Computed values

Y3CoO6 (space group R-3) by r2SCAN meta-GGA => volume 13 Å³ per atom
PbSb2O6-type CaSb2O6 (space group P-31m) by HSE06 hybrid DFT => net magnetization 0.0 μB/atom
Ge2As2Se5 (space group P-3m1) by HSE06+D3 => formation energy -0.1 eV atom⁻¹
HfN4Zr4 (space group I4/m), (0 0 1) surface plane by r2SCAN meta-GGA => specific surface energy 1.6 J m⁻²
Hf14ZrReO32 (space group P1), (01-1) surface by r2SCAN meta-GGA => specific surface energy 1.6 J m⁻²
Co25Ru4 (space group I-43m), dilute solid solution of platinum by r2SCAN meta-GGA => solution energy of Pt -0.56 eV, Pt solution enthalpy at saturation -0.09 eV, change in crystal volume on incorporating a single platinum impurity 4.0 Å3
LaO6ScTe (space group P-31c) by HSE06 hybrid DFT => electron Fermi-surface complexity factor calculated with the HSE06 hybrid functional 0.9, effective mass m* of electrons along the axis of smallest mass from the HSE06 hybrid functional 0.72 m_0, me* (HSE06, heaviest direction) 1.44 m_0, HSE06 minimum direct CB1–CB2 splitting near the CBM 0.15 eV, assured electron Fermi-surface complexity factor Nv*K* at the HSE06 level 0.9, assured electron DOS mass mde calculated with the HSE06 hybrid functional 0.79 m_0
La2MgNiO6 (space group R-3) by r²SCAN+U => volumetric strain ΔV/V0 due to filling with Li 22.9 %, average Li insertion potential vs. Li metal 1.88 V, energy above competing phases after full Li insertion 126 meV per atom, average binding energy of interstitial Li 1.88 eV
NbSn (space group Pnma) by r2SCAN meta-GGA => mass density 8.11 g/cm³, decomposition energy ΔEd (compound minus competing phases) 222 meV per atom, cohesive energy (E_coh) 4.76 eV atom⁻¹, total DOS at the Fermi energy 0.70 per eV per atom
Ni2Ta (space group I4/mmm) by r²SCAN+rVV10 => net magnetization 0.0 μB/atom
Hg2PSb3Si2 (space group C2) by r²SCAN+rVV10 => net magnetization 0.0 μB/atom
Sr2Zn3 (space group Cmcm) by r2SCAN meta-GGA => shear modulus μ 12 GPa, E-modulus 31 GPa
CoIr (space group P-6m2), (0001) surface plane, slab: large by RPBE => oxygen adsorption energy calculated with the RPBE functional -0.27 eV, CO adsorption energy (RPBE) -1.65 eV, ΔE_O* − ΔE_CO* from RPBE 1.378 eV
Au3InMg4 (space group R-3m), (11-20) surface plane by RPBE => hydrogen adsorption energy calculated with the RPBE functional 0.284 eV, CO adsorption energy (RPBE) -0.15 eV, ΔE_H* − ΔE_CO* from RPBE 0.44 eV
PdTeI (space group P42/mmc) by r²SCAN+rVV10 => net magnetization 0.0 μB/atom
AlCuSe4Zn2 (space group I-42m), Na_i by the study of a defect (r²SCAN, against HSE06's band edges) => formation energy of the defect with the Fermi level at mid-gap, under growth conditions that favour it 2.03 eV, formation energy of the interstitial with the Fermi level at midgap, referenced to the pure element 0.14 eV
AgCdInSe3 (space group Cm) by HSE06 hybrid DFT => calculated bandgap 0.7 eV
Ti6Mn5Al (space group Immm), (001) surface by r2SCAN meta-GGA => H adsorption energy (r2SCAN) -0.941 eV, CO adsorption energy (r2SCAN) -2.68 eV, r2SCAN adsorption energy of H relative to that of CO 1.74 eV
MgPd3 (space group I4/mmm), neutral V_Pd by r²SCAN with the RPA's correction => RPA-corrected palladium vacancy formation energy 1.42 eV
La8P4S3 (space group R-3m) by r²SCAN+rVV10 => volume 28 Å³ per atom
Ag2AsCuSe4 (space group I-42m) by r2SCAN meta-GGA => formation energy -0.1 eV atom⁻¹
CoMg24Ni7O32 (space group Pm-3m) by r²SCAN+U => net magnetization 0.0 μB/atom
Ge4Na15 (space group I-43d), (1 1 0) surface plane by RPBE (remark: on the first side of (110), N next to Na, H to Ge) => RPBE dissociative adsorption energy of NH3 (adjacent fragments) -0.24 eV
Ba2FO3Sc (space group Immm) by r2SCAN meta-GGA => mass density 5.56 g/cm³, decomposition energy ΔEd (compound minus competing phases) 99 meV per atom, cohesive energy (E_coh) 5.94 eV atom⁻¹
Ge5Mn12 (space group I4/m) by r2SCAN meta-GGA => shear modulus μ 44 GPa, E-modulus 110 GPa
MnNi5 (space group Cmmm) by r2SCAN meta-GGA => mass density 8.78 g/cm³, decomposition energy ΔEd (compound minus competing phases) 7 meV per atom, cohesive energy (E_coh) 4.53 eV atom⁻¹, total DOS at the Fermi energy 0.63 per eV per atom
CaSnO3 (calcium stannate) (space group C2/m) by r2SCAN meta-GGA => volume 15 Å³ per atom [experiment: CaSnO3 (Pm-3m): volume 10.97 Å³/atom (diffraction)]
K3TaSe4 (space group Pnma) by HSE06 hybrid DFT => calculated bandgap 3.0 eV
AuRbSn3 (space group I4mm), (1 0 0) surface plane by r2SCAN meta-GGA => specific surface energy 0.4 J m⁻²
AgIn2Sc (space group P4/mmm) by r2SCAN meta-GGA => formation energy -0.4 eV atom⁻¹
AuCsNa3 (space group R-3m) by r²SCAN+rVV10 => formation energy -0.1 eV atom⁻¹
CdSiP2 (space group I-42d) by QSGW with the vertex => vertex-corrected QSGW band gap 2.25 eV, minimum direct band gap from QSGW with vertex corrections 2.25 eV [experiment: band gap 2.2 eV (chalcopyrite, 298 K), smallest direct gap 2.65 eV (298 K)]